Calculated properties

* orthorhombic yttrium monoaluminate [Imma, no. 74]: PBEsol volume per atom 10 A^3/atom; vs experimental value: YAlO3 (P63/mmc): volume 12.34 Å³/atom (diffraction)
* RbCOF3 [P21/c]: SevenNet-l3i5 (machine-learned potential) enthalpy of formation -2.0 eV atom⁻¹
* orthorhombic ordered Sn0.5Ge0.5O2 [Cmmm, no. 65], biaxially strained by +2% in the (001) plane, cell otherwise fixed: rigid-ion Morse (force field) lowest zone-center optical phonon frequency (negative if imaginary) 155.6 cm-1
* TaN [P-62m], +3% biaxial strain in the (0001) plane, other dimensions held: rVV10 density of states within about 0.2 eV of the Fermi energy 0.100 states/eV per atom
* trigonal TiSn2S2Se4 [P3m1, no. 156], -2% uniaxial deformation along [11-20]: CHGNet 0.3.0+D3(BJ) (machine-learned potential) elastic strain energy 1.095 meV/atom, σ_uniaxial (tensile > 0) -0.752 GPa
* CoPt2Ni [Pmmm], -4.5% biaxial strain in the (001) plane, other dimensions held: AM05 net spin moment 0.6 μB/atom
* SnMgO2, sheet, -1% biaxial strain in its plane: r²SCAN elastic strain energy 1.109 meV/atom, average in-plane stress (tensile positive) -1.021 N/m
* rhombohedral ScCdInO4 [R3m, no. 160]: MACE-MPA-0+D3(BJ) (machine-learned potential) enthalpy of formation -2.3 eV atom⁻¹
* cubic potassium metaniobate: PBEsol calculated E_g^dir 2.162 eV
* monoclinic ordered Hf0.25Ti0.75N [C2/m, no. 12], under biaxial strain of +2.4% in the (100) plane: PBEsol volume per atom 10 A^3/atom
* trigonal YLuAl2O6 [P-3m1, no. 164], +3.6% uniaxial deformation along [0001]: PBEsol directionally averaged hole effective mass (harmonic mean) 1.264 m0, elastic strain energy 7.798 meV/atom, σ_uniaxial (tensile > 0) 6.257 GPa
* InGaO3 II: PBEsol a-axis length 3.329 Å, c-axis lattice parameter 12.06 Å, ρ 6.672 g/cm³, mean NN distance 1.992 Å, minimum distance from In to its nearest neighbors 2.192 Å, longest In bond length in the first coordination shell 2.192 Å; vs experimental value: a = 3.31, c = 12.039 Å (diffraction)
* tetragonal Li4SrS2Br2 [P4/mmm, no. 123]: SevenNet-0+D3(BJ) (machine-learned potential) G_Hill 13.26 GPa, E_VRH 34.72 GPa, single-crystal elastic constant C11 55.66 GPa, single-crystal elastic constant C12 25.49 GPa, single-crystal elastic constant C13 18.58 GPa, single-crystal elastic constant C33 41.20 GPa
* trigonal Al2CS [P3m1, no. 156]: LDA electron band mass 0.37 m0
* CdMgGa4O8 [F-43m]: PBEsol (remark: doubtful) directionally averaged hole effective mass (harmonic mean) 3.443 m0
* trigonal Ga3PAsSb [P3m1, no. 156], with the lattice vectors of In3PAsSb: PBEsol incompressibility 19 GPa
* cubic Ba2SnTiO6 [Fm-3m, no. 225]: SevenNet-0 (machine-learned potential) energy relative to the P4mm phase 3.30 meV/atom
* shcherbinaite (divanadium pentoxide), under an applied pressure of 5 GPa: SevenNet-l3i5 (machine-learned potential) relative enthalpy ΔH vs. the I4/mmm polymorph -235.5 meV/atom
* tetragonal copper monoxide [P4_2/mmc, no. 131], under an applied pressure of 8 GPa: RPBE volume per atom 11 A^3/atom; vs experimental value: CuO (C2/c) at ambient pressure: volume 10.13 Å³/atom (diffraction)
* cubic ordered Ba0.5Sr0.5HfO3 [Fm-3m, no. 225], with the lattice vectors of BaSrTi2O6: PBE calculated E_g^dir 4.044 eV
* monoclinic ZrTi5N6 [C2/m, no. 12]: r²SCAN a-axis length 5.276 Å, unit cell dimension b 9.142 Å, c-axis lattice parameter 5.275 Å, ρ 5.741 g/cm³, mean NN distance 2.107 Å, β (conventional cell) 109.5 degrees
* γ-titanium monoaluminide: PBE incompressibility 115 GPa; vs experimental value: TiAl (γ, P4/mmm): bulk modulus 110 GPa (298 K)
* tetragonal CrNbS2O10 [P4, no. 75]: PBEsol volume per atom 11 A^3/atom
* rhombohedral Ta2Nb2WC5 [R-3m, no. 166], under biaxial strain of +2% in the (0001) plane: PBEsol volume per atom 11 A^3/atom